Q: What does PBE0 give for MgTa2O6 (magnesium ditantalate) in No. 136?
A: The formation energy is -3.0 eV atom⁻¹.

Q: What does r2SCAN give for rock-salt PbTe in Fm-3m (elements: metals)?
A: The formation energy of the most stable exchange antisite pair is 2.63 eV.

Task: estimate the r2SCAN result for the (20-1) surface of Sc2NiSi2 in C2/m.
Answer: surface energy 1.3 J/m^2

Task: estimate the r2SCAN result for MnAl in P-1.
Answer: formation energy -0.3 eV atom⁻¹
Experimentally, MnAl (phase not stated) has a formation enthalpy of -43.4 kJ/mol.

Task: estimate the an optimally tuned hybrid (PBE-based, with a spin-orbit correction) result for Cs2VSbSeS4 in Pnma.
Answer: computed smallest vertical gap minus fundamental gap at the optimally tuned hybrid level 0.00 eV

Task: estimate the r²SCAN+rVV10 result for antiperovskite Sr3SnO in Pm-3m.
Answer: magnetization M 0.0 μB per atom

Task: estimate the r2SCAN result for SrZr2N3 in P63/mmc.
Answer: magnetization M 0.0 μB per atom

Task: estimate the r2SCAN result for neutral V_Ni in PtNiW in No. 40.
Answer: change in total cell magnetization due to one vacancy 0.00 μB

Task: estimate the r2SCAN result for BaB4N5H in No. 14.
Answer: volumetric mass density 3.02 g cm⁻³, energy above the convex hull of competing phases 26 meV per atom and cohesive energy of the solid 6.03 eV atom⁻¹

Task: estimate the r²SCAN+rVV10 result for AlGeO6As in No. 1.
Answer: volumetric mass density 3.76 g cm⁻³, energy above the convex hull of competing phases 103 meV per atom and cohesive energy of the solid 5.14 eV atom⁻¹

Q: What does vdW-DF-cx give for the (001) PaTe3 surface in No. 11?
A: The surface energy is 0.2 J/m^2.

Q: What does HSE06 give for In2O3 (diindium trioxide) in No. 33?
A: The computed minimum direct band gap is 2.54 eV.
Measurements on In2O3 (cubic bixbyite, Ia-3) find a band gap of 2.7 eV (single crystal, photoemission).

Task: estimate the r2SCAN result for K2Zn2HfSeS4 in C2/c.
Answer: formation energy -1.4 eV atom⁻¹

Task: estimate the r²SCAN+rVV10 result for CoCu2SiS4 in No. 121.
Answer: bulk elastic modulus 92 GPa

Q: What does LDA give for Pt5TiSi in No. 123?
A: The formation energy is -0.9 eV atom⁻¹.

Q: What does r²SCAN+rVV10 give for the (001) Rh2ZrScSbTe surface in No. 115 (remark: may be polar)?
A: The surface energy is 1.7 J/m^2.

Q: What does r2SCAN give for LaYPbBi in Cmcm?
A: The volumetric mass density is 8.09 g cm⁻³, the energy above the convex hull of competing phases is 93 meV per atom, the cohesive energy of the solid is 4.20 eV atom⁻¹ and the DOS(E_F) is 0.47 per eV per atom.

Q: What does r²SCAN+rVV10 give for TaS2 (tantalum disulphide) in No. 51?
A: The average surface energy γ_avg of the Wulff particle is 0.37 J/m^2, the equilibrium morphology flatness is 1.93, the Wulff shape elongation is 1.95 and the formation energy of a 5 nm nanoparticle is -1.082 eV atom⁻¹.

Task: estimate the r²SCAN+rVV10 result for the (021) surface of Sr2BeO3 in Cmce.
Answer: surface energy 1.1 J/m^2

Task: estimate the r²SCANh result for AuTi2Ta(PO4)6 in R3.
Answer: formation energy -2.4 eV atom⁻¹

Q: What does HSE06 give for Ba3SiO in P63cm?
A: The magnetization M is 0.0 μB per atom.

Q: What does r²SCAN+rVV10 give for Bi11RuLa16Te4 in No. 139?
A: The formation energy is -1.4 eV atom⁻¹.

Q: What does a learned potential, on a structure that the potential relaxed and DFT didn't give for Nb2Zr2SrBaGe2O2 in No. 129?
A: The volume after relaxation with a machine-learning interatomic potential instead of DFT is 18.71 Å³ per atom, the formation energy from a machine-learning potential on its own relaxed structure without DFT relaxation is -1.559 eV atom⁻¹ and the ML-potential decomposition energy (negative if stable, structure relaxed by the potential and not by DFT) is 105 meV per atom.

Task: estimate the r2SCAN result for EuSi62S in R3m.
Answer: formation energy 0.0 eV atom⁻¹

Task: estimate the r2SCAN result for TiBi6F22 in No. 2.
Answer: formation energy -2.8 eV atom⁻¹

Q: What does r2SCAN give for BaLaTi4As4O2 in P4/mmm?
A: The magnetization M is 0.0 μB per atom.

Task: estimate the r2SCAN result for HgTa4Te2 in No. 139.
Answer: elastic shear modulus 27 GPa and Young's modulus 69 GPa

Task: estimate the r2SCAN result for the (0001) Ta3K3Si2O13 surface in No. 189.
Answer: surface energy 0.7 J/m^2

Q: What does r²SCAN+rVV10 give for Hg3Te2Br2 in No. 199?
A: The magnetization M is 0.0 μB per atom.

Q: What does the Wannier-Mott model (on r²SCAN's masses and permittivity) give for Zr5O6S4 in No. 139 (remark: by the Wannier-Mott model)?
A: The computed E_b of the optical-gap exciton is 0.05 eV.

Q: What does HSE06 give for TiCaN2 in No. 122?
A: The computed bandgap energy is 3.8 eV.

Task: estimate the r2SCAN result for CuTi32C28 in No. 155.
Answer: mean atomic volume 11 Å³ per atom